Simulation summary

As measured, LiIrIn2 (Fm-3m) has a = 6.464 Å (diffraction). According to DFT-r2SCAN, LiIrIn2 in Fm-3m has a length of lattice vector a of 6.4797 Å.

When AgAuZn2 (Fm-3m) is measured, a = 6.294 Å (L2_1 Cu2MnAl type, slow cooled to room temperature). At the RPBE level, AgAuZn2 in Fm-3m shows a length of lattice vector a of 6.441 Å.